monazite-type NdAsO4 by r²SCAN (remark: without LO-TO splitting) => maximum zone-center phonon frequency (no LO-TO splitting) 878 cm^-1
wurtzite-derived Zn3MoN4 by r²SCAN (remark: without LO-TO splitting) => maximum zone-center phonon frequency (no LO-TO splitting) 848 cm^-1
InIrSe3 (space group R-3, rhombohedral) by r²SCAN+rVV10 (remark: without LO-TO splitting) => maximum zone-center phonon frequency (no LO-TO splitting) 227 cm^-1
B1 LiH by r²SCAN (remark: without LO-TO splitting) => maximum zone-center phonon frequency (no LO-TO splitting) 606 cm^-1 [observed: highest zone-centre phonon = 590.4 cm⁻¹ (zone-centre TO phonon)]
hexagonal KLiSO4 by r²SCAN (remark: without LO-TO splitting) => maximum zone-center phonon frequency (no LO-TO splitting) 1199 cm^-1
Cs2S5 (space group P2_12_12_1, orthorhombic) by r²SCAN+rVV10 (remark: without LO-TO splitting) => maximum zone-center phonon frequency (no LO-TO splitting) 512 cm^-1
LaCuOSe (space group P4/nmm) by r²SCAN (remark: without LO-TO splitting) => maximum zone-center phonon frequency (no LO-TO splitting) 442 cm^-1
Ruddlesden-Popper Sr2ZrO4 (space group I4/mmm, tetragonal) by r²SCAN (remark: without LO-TO splitting) => maximum zone-center phonon frequency (no LO-TO splitting) 593 cm^-1
TiSe3 (space group P2_1/m, monoclinic) by r²SCAN+rVV10 (remark: without LO-TO splitting) => maximum zone-center phonon frequency (no LO-TO splitting) 336 cm^-1
AgC2O2 (space group P2_1/c, monoclinic) by r²SCAN+rVV10 (remark: without LO-TO splitting) => maximum zone-center phonon frequency (no LO-TO splitting) 1810 cm^-1
chalcopyrite MgSiP2 (space group I-42d) by r²SCAN (remark: without LO-TO splitting) => maximum zone-center phonon frequency (no LO-TO splitting) 481 cm^-1
Bi2NiInO6 (space group Pc) by r²SCAN+U (remark: without LO-TO splitting) => maximum zone-center phonon frequency (no LO-TO splitting) 552 cm^-1
KCdB3O6 (space group C2/c, monoclinic) by r²SCAN (remark: without LO-TO splitting) => maximum zone-center phonon frequency (no LO-TO splitting) 1541 cm^-1
La3AlVS7 (space group P63) by r²SCAN (remark: without LO-TO splitting) => maximum zone-center phonon frequency (no LO-TO splitting) 474 cm^-1
BS2F3 (space group C2/c, monoclinic) by r²SCAN+rVV10 (remark: has imaginary modes; without LO-TO splitting) => maximum zone-center phonon frequency (no LO-TO splitting) 1474 cm^-1
La4CuAl3O12 (space group Im-3m, cubic) by r²SCAN (remark: has imaginary modes; without LO-TO splitting) => maximum zone-center phonon frequency (no LO-TO splitting) 735 cm^-1
Ba3CaSb2O9 (space group P-3m1) by r²SCAN (remark: without LO-TO splitting) => maximum zone-center phonon frequency (no LO-TO splitting) 772 cm^-1
mullite-type LaMn2O5 by r²SCAN+U (remark: without LO-TO splitting) => maximum zone-center phonon frequency (no LO-TO splitting) 670 cm^-1
ZnSe (space group R3m) by r²SCAN (remark: without LO-TO splitting) => maximum zone-center phonon frequency (no LO-TO splitting) 243 cm^-1 [observed: ZnSe (zinc blende, F-43m): highest zone-centre phonon = 205 cm⁻¹ (powder, 300 K, Raman scattering)]
TlCoF5 (space group C2/c) by r²SCAN+U (remark: has imaginary modes; without LO-TO splitting) => maximum zone-center phonon frequency (no LO-TO splitting) 545 cm^-1
TiWO4 (space group P2/m) by r²SCAN+U (remark: without LO-TO splitting) => maximum zone-center phonon frequency (no LO-TO splitting) 792 cm^-1
Ti4ON3 (space group Pm-3m, cubic) by r²SCAN (remark: without LO-TO splitting) => maximum zone-center phonon frequency (no LO-TO splitting) 558 cm^-1
Ba3ZnIr2O9 (space group P63/mmc) by r²SCAN (remark: without LO-TO splitting) => maximum zone-center phonon frequency (no LO-TO splitting) 737 cm^-1
MgHgSn2As4 (space group I-4) by r²SCAN+rVV10 (remark: without LO-TO splitting) => maximum zone-center phonon frequency (no LO-TO splitting) 293 cm^-1